monoclinic MgCdZnO3 (Cm), (010)-oriented surface, 6.6-Å-thick slab by DFT (PBEsol) → EA 4.28 eV
scrutinyite-type SnO2 by HSE06@PBE → calculated Eg^dir 3.068 eV [measured: SnO2 (Pbcn): band gap = 3.74 eV (film, optical transmission)]
Hf2SeSTe2, sheet by AM05 (remark: doubtful: it includes the strain energy of another functional's geometry) → enthalpy of mixing from the two-dimensional end members HfSeTe and HfSTe of the same structure type -1.290 meV/atom
In5GaTe6, atomically thin sheet by SevenNet-0 (machine-learned potential) → ΔHf -0.35 eV atom⁻¹